Calculated properties

r2SCAN meta-GGA predicts that FeRhIr4 in P4/mmm has a volume per atom of 13.8 Å³ per atom.
rev-vdW-DF2 predicts that demicheleite-(I) (BiSI) in Pnma has a volume per atom of 30.8 Å³ per atom. Experiment gives BiSI (Pnma) a volume of 29.62 Å³/atom (diffraction).
r2SCAN+rVV10 gives Ga3I2Br in Cm a volume per atom of 33.5 Å³ per atom.
r2SCAN+rVV10 gives NbWCl6F2 in Imm2 a volume per atom of 23.5 Å³ per atom.
r2SCAN meta-GGA predicts that Y2ScSi2 in P4/mbm has a volume per atom of 22.3 Å³ per atom.
r2SCAN meta-GGA predicts that Nb4CoP in P4/mcc has a volume per atom of 15.6 Å³ per atom. In the lab, it shows a volume of 15.58 Å³/atom (diffraction).
GGA-PBEsol gives AuSn3Sb6 in R-3m a volume per atom of 27.1 Å³ per atom.
r2SCAN+rVV10 gives YBi2Te in P4/nmm a volume per atom of 31.2 Å³ per atom.
r2SCAN+rVV10 gives K2ZrH6 in P-62m a volume per atom of 12.7 Å³ per atom.
GGA-PBEsol gives SrNi2Ge2 in I4/mmm a volume per atom of 17.3 Å³ per atom.
r2SCAN meta-GGA predicts that Li2CdPd2O4 in C2/m has a volume per atom of 11.4 Å³ per atom.
HSE06 hybrid DFT predicts that Mg2H2Se in P-3m1 has a volume per atom of 14.0 Å³ per atom.
r2SCAN+rVV10 gives K2Ru3Ge3 in P-6m2 a volume per atom of 23.6 Å³ per atom.
HSE06 hybrid DFT predicts that alpha-AgGaO2 in R-3m has a volume per atom of 12.0 Å³ per atom. Experimentally, AgGaO2 (Pna21) has a volume of 13.59 Å³/atom (293 K, diffraction).
r2SCAN meta-GGA predicts that ScMgH4 in P4/mmm has a volume per atom of 8.8 Å³ per atom.
r2SCAN meta-GGA predicts that Zr3Ni in Cmcm has a volume per atom of 19.9 Å³ per atom.